AuLiSe [P6_3/mmc] by PBEsol (remark: without LO-TO splitting) => highest phonon wavenumber at q = 0 (without LO–TO splitting) 226 cm^-1
Hg2CdSe3 [P3m1] by SevenNet-0+D3(BJ) (machine-learned potential) (remark: without LO-TO splitting) => highest phonon wavenumber at q = 0 (without LO–TO splitting) 179 cm^-1
B2 TiRu [Pm-3m], +2.4% biaxial strain in the (111) plane by PBE (remark: without LO-TO splitting) => highest phonon wavenumber at q = 0 (without LO–TO splitting) 223 cm^-1
AlH3 [R-3c], -2% uniaxial strain along [0001] by PBE (remark: without LO-TO splitting) => highest phonon wavenumber at q = 0 (without LO–TO splitting) 2004 cm^-1
rock-salt LaSe [Fm-3m], at 6 GPa by PBE (remark: without LO-TO splitting) => highest phonon wavenumber at q = 0 (without LO–TO splitting) 201 cm^-1
TaSiC2 [P3m1] by PET-OMat-S (machine-learned potential) (remark: without LO-TO splitting) => highest phonon wavenumber at q = 0 (without LO–TO splitting) 794 cm^-1
Ba2FeVO6 [P4/mmm] by CHGNet 0.3.0 (machine-learned potential) (remark: without LO-TO splitting) => highest phonon wavenumber at q = 0 (without LO–TO splitting) 577 cm^-1
NiK2F6 [Fm-3m] by PBE (remark: without LO-TO splitting) => highest phonon wavenumber at q = 0 (without LO–TO splitting) 608 cm^-1 [experiment: highest zone-centre phonon 658 cm⁻¹ (nu3 Ni-F stretch)]
HfGeSi2O8 [I-4m2] by SevenNet-0 (machine-learned potential) (remark: without LO-TO splitting) => highest phonon wavenumber at q = 0 (without LO–TO splitting) 1026 cm^-1
GeSiC2 [P-4m2] by PBE (remark: without LO-TO splitting) => highest phonon wavenumber at q = 0 (without LO–TO splitting) 762 cm^-1
WZ AlAs, +2% equibiaxial strain in (0001) by revPBE+D3(BJ) (remark: without LO-TO splitting) => highest phonon wavenumber at q = 0 (without LO–TO splitting) 367 cm^-1 [experiment: unstrained AlAs (zinc blende, F-43m): highest zone-centre phonon 363 cm⁻¹ (Raman)]
Li3InSe2 [Cmme] by SevenNet-l3i5 (machine-learned potential) (remark: without LO-TO splitting) => highest phonon wavenumber at q = 0 (without LO–TO splitting) 458 cm^-1
RuSnSr2O6 [C2/m] by MACE-MPA-0 (machine-learned potential) (remark: without LO-TO splitting) => highest phonon wavenumber at q = 0 (without LO–TO splitting) 668 cm^-1
WSe3 [Pm-3m] by PET-MAD-S 1.6 (machine-learned potential) (remark: without LO-TO splitting) => highest phonon wavenumber at q = 0 (without LO–TO splitting) 233 cm^-1
In4Te2SeS [P3m1] by PBE+D3(BJ) (remark: without LO-TO splitting) => highest phonon wavenumber at q = 0 (without LO–TO splitting) 232 cm^-1
Ti2NbSi2Ge [P2/m] by PET-MAD-S 1.6 (machine-learned potential) (remark: without LO-TO splitting) => highest phonon wavenumber at q = 0 (without LO–TO splitting) 374 cm^-1
MoWSe4, atomically thin sheet by GFN1-xTB (tight binding) (remark: without LO-TO splitting) => highest phonon wavenumber at q = 0 (without LO–TO splitting) 309 cm^-1
BiLi5O [F-43m] by PBEsol (remark: without LO-TO splitting) => highest phonon wavenumber at q = 0 (without LO–TO splitting) 802 cm^-1
KScSn2O6 [Pmm2] by MACE-MPA-0 (machine-learned potential) (remark: without LO-TO splitting) => highest phonon wavenumber at q = 0 (without LO–TO splitting) 696 cm^-1
LiInO [P4/mmm], +1.5% equibiaxial strain in (110) by PBEsol (remark: without LO-TO splitting) => highest phonon wavenumber at q = 0 (without LO–TO splitting) 369 cm^-1
marcasite-type RuAs2, +1.6% equibiaxial strain in (001) by MACE-MPA-0 (machine-learned potential) (remark: without LO-TO splitting) => highest phonon wavenumber at q = 0 (without LO–TO splitting) 240 cm^-1
NbTaP2 [P3m1] by SevenNet-0 (machine-learned potential) (remark: doubtful: it relaxed to a cell whose proportions differ from the given one's by over 8%; without LO-TO splitting) => highest phonon wavenumber at q = 0 (without LO–TO splitting) 452 cm^-1
ZnMgO2 [P4/mmm] by PBE (remark: without LO-TO splitting) => highest phonon wavenumber at q = 0 (without LO–TO splitting) 482 cm^-1
Zr3Ag [Pm-3m], -1% biaxial strain in the (001) plane by r²SCAN (remark: without LO-TO splitting) => highest phonon wavenumber at q = 0 (without LO–TO splitting) 192 cm^-1